First-principles data

crystal, space group, case, theory, remark, result, measured
BaPtSb, "P-6m2, No. 187", -, PET-MAD-S 1.6 (machine-learned potential), -, lowest ω_opt(Γ) (< 0 if imaginary) 51.59 cm-1, -
strontium titanium oxide, "R3m, No. 160", -, PBEsol+U, doubtful, average volume per atom 12.0 Å³ per atom, SrTiO3 (Pm-3m): volume = 11.91 Å³/atom (diffraction)
zinc-blende ZnS, F-43m, -, LDA, -, average volume per atom 19.0 Å³ per atom, volume = 19.78 Å³/atom (diffraction)
K2AgFeF6, Fm-3m, +2% uniaxial strain along [111], PBE, not the ground state, average volume per atom 16.7 Å³ per atom, -
beta-tin(II) selenide, -, -, r2SCAN, -, direction-averaged hole mass mh (harmonic mean) 0.097 mₑ, "SnSe (orthorhombic, Pnma): hole mass = 0.15 m_e (density-of-states)"
ScPb₂TaO₆, "Pmm2, No. 25", -, PBE, doubtful, direction-averaged hole mass mh (harmonic mean) 0.576 mₑ, -
Li₂AgAl, "Fm-3m, No. 225", -, PET-OMat-S (machine-learned potential), -, bulk elastic modulus 42 GPa, -
Pb2TiSnO6, Amm2, -, PBE, -, a 3.999 angstrom; cell parameter along the b axis 7.997 angstrom; c-axis lattice parameter 8.693 angstrom; D_calc 8.088 g cm⁻³; avg. NN distance rNN 2.051 angstrom, -